First-principles data

crystal  space group  system  theory  V/N [Å³/atom]  measured
Cd$_4$SeTe$_3$  P3m1  +2% biaxial strain in the (0001) plane  PBEsol  33.4  -
NbW$_3$CrN$_5$  P3m1  -1.5% biaxial strain in the (0001) plane  PBE  9.9  -
As  Pm$\bar{3}$m  -  LDA  19.2  As (R-3m): volume = 21.30 Å³/atom (4 K, diffraction)
Pd$_2$NiPtGe$_4$  Pm  -  MACE-MPA-0 (machine-learned potential)  15.9  -
Si$_2$CGe  P3m1  +1% biaxial strain in the (0001) plane  PET-OMAD-S (machine-learned potential)  15.8  -
Cu$_2$MgSiS$_4$  P$\bar{3}$m1  -  MACE-MPA-0 (machine-learned potential)  19.7  Cu2MgSiS4 (Pmn21): volume = 18.83 Å³/atom (293 K, diffraction)
Ga$_2$InN$_3$  P$\bar{3}$m1  -1% uniaxial strain along [11-20]  GFN1-xTB (tight binding)  12.0  -
InP  -  +2% uniaxial strain along [111]  PBEsol  25.7  unstrained InP (F-43m): volume = 25.27 Å³/atom (diffraction)
YNi$_4$C  P6/mmm  -  PBE  12.2  -
GaAlNP  P3m1  -  PET-OMat-S (machine-learned potential)  15.4  -
BiSb3SeTe5  Cm  -  PBE+D3(BJ)  30.5  -
Sn2Si  P3m1  -  GFN1-xTB (tight binding)  29.6  -
AlB$_3$N$_4$  Imm2  at 4 GPa  GFN1-xTB (tight binding)  9.6  -
ZrTi$_3$O$_8$  P2  -0.8% uniaxial strain along [001]  PBEsol  10.6  -
AgCu$_7$O$_4$  C2/m  -  PBE  14.1  -
monoclinic CoGe  C2/m  +2.4% biaxial strain in the (001) plane  LDA  12.9  -
MgNi4S6  R-3  -1% uniaxial strain along [0001]  PET-OMAD-S (machine-learned potential)  14.2  -
BaBi2Pb  P4/mmm  -  r2SCAN+rVV10  33.4  -
In$_6$N$_5$P  Cm  -  GFN1-xTB (tight binding)  18.9  -
Y$_2$O$_2$Se  I4/mmm  -  PBEsol  17.2  -
half-Heusler TiPtSn  -  -  rSCAN  19.7  volume = 19.48 Å³/atom (diffraction)
Ga$_3$AlB$_2$N$_6$  Cm  at 2.5 GPa  PBEsol  9.2  -
ZnO  F$\bar{4}$3m  -  PET-MAD-S 1.6 (machine-learned potential)  11.8  ZnO (P63mc): volume = 11.80 Å³/atom (diffraction)
Ni$_2$GeSi  P2$_1$/m  -  SevenNet-0 (machine-learned potential)  12.9  -